## Ti2Ni2SnSb [R3m]
r²SCAN+rVV10 results
E_form: -0.59 eV/atom

## H2O [Pn-3m]
DFT (r2SCAN) results
E_form: -0.74 eV/atom
lab value: H2O (ice, P63/mmc): formation enthalpy -292.05 kJ/mol (298 K)

## Cs2Pt2Pb [Immm]
DFT-PBE results
E_form: -0.09 eV/atom

## LaHBr [R-3m]
vdW-DF-cx results
E_form: -1.29 eV/atom

## Ti6Sn5 [P63/mmc]
r²SCAN+rVV10 results
E_form: -0.44 eV/atom

## antiperovskite Ca3PbO [Pm-3m]
DFT (r2SCAN) results
E_form: -1.76 eV/atom

## CsNbF6 [R-3]
DFT (r2SCAN) results
E_form: -3.44 eV/atom

## CaSiSe3 [C2/c]
r²SCAN+rVV10 results
E_form: -1.16 eV/atom

## SrPtBe [P63/mmc]
DFT (r2SCAN) results
E_form: -0.66 eV/atom

## rock salt InTe
DFT-PBE results
E_form: -0.29 eV/atom
lab value: InTe (I4/mcm): formation enthalpy -71.2 kJ/mol (298.15 K, direct synthesis in a calorimetric bomb)

## BaRh [Cmcm]
DFT (r2SCAN) results
E_form: -0.22 eV/atom

## KPrTe2 [R-3m]
r²SCAN+rVV10 results
E_form: -1.68 eV/atom

## 4H-ZnS
r²SCAN+rVV10 results
E_form: -0.97 eV/atom
lab value: ZnS (zinc blende, F-43m): formation enthalpy -203 kJ/mol, or -1.05 eV/atom (298 K)

## TlCu3Se2 [C2/m]
DFT (r2SCAN) results
E_form: -0.24 eV/atom

## YCBr [C2/m]
optB86b-vdW results
E_form: -1.18 eV/atom

## NdRh2As2 [P4/nmm]
DFT (r2SCAN) results
E_form: -1.03 eV/atom

## BaSbO3 [Fm-3m]
DFT (r2SCAN) results
E_form: -2.20 eV/atom

## double perovskite Cs2NaScBr6
r²SCAN+rVV10 results
E_form: -2.04 eV/atom

## LaPdSb [P6_3mc]
DFT (r2SCAN) results
E_form: -1.27 eV/atom

## NiZr2S4 [P-3m1]
DFT (r2SCAN) results
E_form: -1.56 eV/atom

## LaMgIrSn2 [P4/nmm]
DFT (r2SCAN) results
E_form: -0.69 eV/atom

## LaCo4B4 [P4_2/n]
DFT (r2SCAN) results
E_form: -0.36 eV/atom

## MgSiO3 ilmenite
DFT (r2SCAN) results
E_form: -2.96 eV/atom
lab value: formation enthalpy -1490 kJ/mol (ilmenite, 298 K)

## CaBeO2 [P3121]
r²SCAN+rVV10 results
E_form: -3.12 eV/atom

## SrBr2 [P-3m1]
DFT (r2SCAN) results
E_form: -2.38 eV/atom
lab value: SrBr2 (P4/n): formation enthalpy -715.9 kJ/mol (298 K)

## Ca2MgGa2 [P4/mbm]
DFT (r2SCAN) results
E_form: -0.40 eV/atom

## Gd2CF [R-3m]
DFT (r2SCAN) results
E_form: -1.67 eV/atom

## RaO [P6_3/mmc]
DFT (r2SCAN) results
E_form: -2.52 eV/atom

## TlTaS3 [Pnma]
r²SCAN+rVV10 results
E_form: -0.96 eV/atom

## YAlS3 [Pnma]
r²SCAN+rVV10 results
E_form: -1.83 eV/atom

## NaLaTi2O6 [Pmn2_1]
DFT (r2SCAN) results
E_form: -3.31 eV/atom

## ZrSe3 [P2_1/m]
vdW-DF-cx results
E_form: -1.10 eV/atom